DFT results

The point defect In<sub>W</sub> in ordered W<sub>0.5</sub>Mo<sub>0.5</sub>STe (P3m1, No. 156) (1 of 4 replaced) was studied in MACE-MPA-0 (machine-learned potential) (remark: doubtful: it includes the strain energy of another functional's geometry), where its substitution energy equals 2.40 eV. Within DFT (LDA), the (110) surface of InN (F-43m) (8.9 Å film) (remark: doubtful: it includes the strain energy of another functional's geometry) is found to have a surface energy of 1.56 J/m². Within DFT (LDA), the rhombohedral NaNbO<sub>3</sub>(11-20) surface (R3c, No. 161) (10.8-Å-thick slab) is found to have an electron affinity of 4.26 eV. Within HSE06@PBE, ordered Sn<sub>0.5</sub>Si<sub>0.5</sub>O<sub>2</sub> (C2, No. 5) is found to have a computed band gap of 4.41 eV. Si<sub>8</sub>Ge<sub>3</sub>C<sub>3</sub>Sn<sub>2</sub> (P3m1, No. 156) was studied in DFT-r2SCAN, where its density of states within about 0.4 eV of the Fermi level equals 0.163 states/eV per atom. Within PET-OMat-S+D3(BJ) (machine-learned potential), the wurtzite AlAs(11-20) surface (P6<sub>3</sub>mc, No. 186) (12.0-Å-thick slab) is found to have a surface energy of 0.89 J/m². the 3R-AgAlO<sub>2</sub>(11-20) surface (7.2-Å-thick slab) was studied in DFT (LDA), where its computed band gap equals 1.41 eV. Experiment gives bulk AgAlO2 (R-3m) an optical gap of 3.6 eV (powder, diffuse reflectance). the zinc-blende GaAs(110) surface (10.0-Å-thick slab) was studied in DFT-PBEsol, where its electron affinity equals 4.26 eV. When it is measured, the electron affinity is 4.07 eV (single crystal, (110) face, photoelectric threshold minus gap). ordered In<sub>0.2</sub>Sc<sub>0.4</sub>Al<sub>0.4</sub>N (C2/m, No. 12) was studied in DFT-PBE, where its lattice constant a equals 10.40 Å, its lattice constant b equals 3.098 Å, its lattice constant c equals 7.575 Å, its density equals 5.125 g/cm³, its mean distance to the nearest neighbour equals 2.135 Å and its mean distance from In to its 6 nearest neighbours equals 2.295 Å. The (010) surface of TiVSi4 (Amm2) (7.0 Å film) was studied in rev-vdW-DF2, where its density of states within about 0.2 eV of the Fermi level equals 0.548 states/eV per atom. Ag<sub>2</sub>CuSn (Pm, No. 6) was studied in DFT-r2SCAN, where its density of states within about 0.2 eV of the Fermi level equals 0.257 states/eV per atom. the Nowotny–Juza LiZnP(110) surface (10.2-Å-thick slab) was studied in WC, where its ionization potential equals 4.02 eV. the TiSiO<sub>4</sub>(100) surface (Cmmm, No. 65) (12.6-Å-thick slab) was studied in BLYP (remark: doubtful: it includes the strain energy of another functional's geometry), where its surface energy equals 0.45 J/m². G-phase Ti<sub>6</sub>Ni<sub>16</sub>Ge<sub>7</sub> was studied in DFT-r2SCAN, where its density of states within about 0.4 eV of the Fermi level equals 0.644 states/eV per atom. the Ge<sub>5</sub>Si(010) surface (Imm2, No. 44) (H-terminated 6.0 Å slab) was studied in DFT-PBEsol, where its computed smallest direct gap equals 1.424 eV. ordered Mg<sub>0.75</sub>Zn<sub>0.25</sub>GeO<sub>3</sub> (C2, No. 5) was studied in DFT-PBE, where its mean distance from Mg to its 6 nearest neighbours equals 2.123 Å and its mean distance from Zn to its 6 nearest neighbours equals 2.137 Å.